Q: What does DFT-PBE give for CsRb (P4/mmm) (-3.6% biaxial strain in the (001) plane) (remark: doubtful)?
A: The a-axis length is 5.463 angstrom, the c lattice constant is 6.941 angstrom, the density is 1.750 g/cc, the mean nearest-neighbour distance is 5.193 angstrom, the minimum first-shell distance around Cs is 5.193 angstrom and the first-shell Cs bond distance (max.) is 5.463 angstrom.

Task: estimate the DFT (r2SCAN) result for MgZnO2 (R3m) (+2.4% biaxial strain in the (0001) plane).
Answer: a-axis length 3.305 angstrom, c lattice constant 15.44 angstrom, density 4.150 g/cc, mean nearest-neighbour distance 1.979 angstrom, minimum first-shell distance around Zn 1.977 angstrom and first-shell Zn bond distance (max.) 2.006 angstrom

Q: What does DFT-PBE give for Y9Sc2InN12 (C2/m) (+3% uniaxial strain along [001])?
A: The a-axis length is 5.895 angstrom, the length of lattice vector b is 10.22 angstrom, the c lattice constant is 11.62 angstrom, the density is 5.662 g/cc, the mean nearest-neighbour distance is 2.383 angstrom and the minimum first-shell distance around In is 2.415 angstrom.

Task: estimate the DFT-PBEsol result for Li5Cl4Br (Immm) (at 2.5 GPa).
Answer: a-axis length 3.553 angstrom, length of lattice vector b 5.034 angstrom, c lattice constant 17.77 angstrom, density 2.679 g/cc, mean nearest-neighbour distance 2.473 angstrom and minimum first-shell distance around Br 2.517 angstrom

Q: What does PBE+D3(BJ) give for In2S3 (R-3m) (+1.5% biaxial strain in the (0001) plane)?
A: The a-axis length is 3.867 angstrom, the c lattice constant is 26.01 angstrom, the density is 4.820 g/cc, the mean nearest-neighbour distance is 2.598 angstrom, the minimum first-shell distance around In is 2.536 angstrom and the first-shell In bond distance (max.) is 2.846 angstrom.
When unstrained In2S3 (β, I41/amd) is measured, the density is 4.613 g/cm³ (single crystal).

Q: What does DFT-PBEsol give for PdAuSn2 (P-3m1) (+2% uniaxial strain along [0001])?
A: The a-axis length is 4.131 angstrom, the c lattice constant is 5.701 angstrom, the density is 10.66 g/cc, the mean nearest-neighbour distance is 2.758 angstrom, the minimum first-shell distance around Pd is 2.738 angstrom and the first-shell Pd bond distance (max.) is 2.851 angstrom.

Task: estimate the DFT (r2SCAN) result for Al3B5As8 (Cm) (-1% biaxial strain in the (010) plane).
Answer: a-axis length 12.59 angstrom, length of lattice vector b 3.597 angstrom, c lattice constant 12.10 angstrom, density 4.453 g/cc, mean nearest-neighbour distance 2.056 angstrom and minimum first-shell distance around Al 2.147 angstrom

Task: estimate the DFT (r2SCAN) result for Sc2GeHfO6 (R-3) (at 3 GPa).
Answer: a-axis length 5.492 angstrom, c lattice constant 14.91 angstrom, density 5.590 g/cc, mean nearest-neighbour distance 2.056 angstrom and mean bond length between the Ge site and its 6 nearest neighbours 2.318 angstrom

Q: What does DFT-PBEsol give for PbTiO2S (P4mm)?
A: The a-axis length is 3.803 angstrom, the c lattice constant is 5.670 angstrom, the density is 6.463 g/cc and the mean nearest-neighbour distance is 2.135 angstrom.

Q: What does DFT (r2SCAN) give for Sn2PbSi (R3m) (+1% uniaxial strain along [0001])?
A: The a-axis length is 4.514 angstrom, the c lattice constant is 22.38 angstrom, the density is 5.962 g/cc, the mean nearest-neighbour distance is 2.694 angstrom, the minimum first-shell distance around Pb is 2.744 angstrom and the first-shell Pb bond distance (max.) is 2.939 angstrom.

Q: What does PBE+D3(BJ) give for W3MoS7Se (P3m1)?
A: The a-axis length is 3.168 angstrom, the c lattice constant is 24.41 angstrom, the density is 7.443 g/cc and the mean nearest-neighbour distance is 2.417 angstrom.

Q: What does DFT-PBE give for Ru7Co (Pmmm)?
A: The a-axis length is 2.683 angstrom, the length of lattice vector b is 3.768 angstrom, the c lattice constant is 10.66 angstrom, the density is 11.81 g/cc, the mean nearest-neighbour distance is 2.617 angstrom and the minimum first-shell distance around Co is 2.599 angstrom.

Q: What does DFT-PBEsol give for InAlO3 (Cm) (+0.8% biaxial strain in the (010) plane)?
A: The a-axis length is 12.13 angstrom, the length of lattice vector b is 3.124 angstrom, the c lattice constant is 5.963 angstrom, the density is 5.609 g/cc, the mean nearest-neighbour distance is 1.905 angstrom and the minimum first-shell distance around Al is 1.786 angstrom.

Q: What does DFT-PBE give for MgZn3S4 (Pmm2) (+1% biaxial strain in the (001) plane)?
A: The a-axis length is 3.931 angstrom, the length of lattice vector b is 7.871 angstrom, the c lattice constant is 5.441 angstrom, the density is 3.440 g/cc, the mean nearest-neighbour distance is 2.376 angstrom and the minimum first-shell distance around Zn is 2.358 angstrom.

Task: estimate the DFT-PBEsol result for CsRbPb2I6 (P4/mmm) (at 1.5 GPa).
Answer: a-axis length 6.105 angstrom, c lattice constant 12.21 angstrom, density 5.086 g/cc, mean nearest-neighbour distance 3.301 angstrom, minimum first-shell distance around Rb 4.271 angstrom and first-shell Rb bond distance (max.) 4.317 angstrom

Q: What does DFT-PBE give for AgGaTe2 (P4/mmm) (at 1 GPa)?
A: The a-axis length is 4.141 angstrom, the c lattice constant is 5.814 angstrom, the density is 7.208 g/cc, the mean nearest-neighbour distance is 2.907 angstrom and the mean bond length between the Ga site and its 6 nearest neighbours is 2.921 angstrom.
In experiments on AgGaTe2 (chalcopyrite, I-42d) at ambient pressure, the density is 6.05 g/cm³ (X-ray).

Task: estimate the DFT-PBEsol result for TiTaO4 (P-4m2).
Answer: a-axis length 3.459 angstrom, c lattice constant 5.047 angstrom, density 8.053 g/cc and mean nearest-neighbour distance 1.977 angstrom

Task: estimate the PBE+D3(BJ) result for AlB5N5P (P3m1) (at 2 GPa).
Answer: a-axis length 2.649 angstrom, c lattice constant 18.57 angstrom, density 2.680 g/cc, mean nearest-neighbour distance 1.601 angstrom, minimum first-shell distance around B 1.529 angstrom and first-shell B bond distance (max.) 1.802 angstrom

Task: estimate the rev-vdW-DF2 result for B2NP (P-6m2).
Answer: a-axis length 2.920 angstrom, c lattice constant 6.648 angstrom, density 2.253 g/cc and mean nearest-neighbour distance 1.686 angstrom

Task: estimate the DFT-PBE result for VMo2Si6 (Fmmm) (+3% biaxial strain in the (100) plane).
Answer: a-axis length 4.479 angstrom, length of lattice vector b 8.091 angstrom, c lattice constant 13.95 angstrom, density 5.404 g/cc, mean nearest-neighbour distance 2.604 angstrom and minimum first-shell distance around V 2.605 angstrom

Task: estimate the DFT-PBEsol result for BiPO4 (Cmcm) (at 12 GPa).
Answer: a-axis length 6.779 angstrom, length of lattice vector b 6.147 angstrom, c lattice constant 6.931 angstrom, density 6.991 g/cc, mean nearest-neighbour distance 1.663 angstrom and minimum first-shell distance around P 1.536 angstrom
Measurements on BiPO4 (P21/m) at ambient pressure find a density of 6.323 g/cm³.

Q: What does DFT-PBEsol give for BaNi2As2 (C2/m) (+1.6% biaxial strain in the (001) plane)?
A: The a-axis length is 12.20 angstrom, the length of lattice vector b is 4.177 angstrom, the c lattice constant is 4.105 angstrom, the density is 6.822 g/cc, the mean nearest-neighbour distance is 2.524 angstrom and the minimum first-shell distance around Ni is 2.313 angstrom.

Task: estimate the DFT-PBEsol result for Ir2GeSi2 (I4/mmm) (+2.25% biaxial strain in the (001) plane).
Answer: a-axis length 4.167 angstrom, c lattice constant 9.319 angstrom, density 10.53 g/cc, mean nearest-neighbour distance 2.507 angstrom, minimum first-shell distance around Ge 3.126 angstrom and first-shell Ge bond distance (max.) 3.166 angstrom

Q: What does DFT-PBE give for K3NaCr2O8 (P-3m1) (at 3 GPa)?
A: The a-axis length is 5.773 angstrom, the c lattice constant is 7.438 angstrom, the density is 2.879 g/cc, the mean nearest-neighbour distance is 1.913 angstrom, the minimum first-shell distance around Cr is 1.633 angstrom and the first-shell Cr bond distance (max.) is 1.660 angstrom.
As measured, K3NaCr2O8 (hexagonal, P-3m1) at ambient pressure has a density of 2.767 g/cm³. As measured, K3NaCr2O8 (P-3m1) at ambient pressure has a = 5.857, c = 7.521 Å (X-ray diffraction).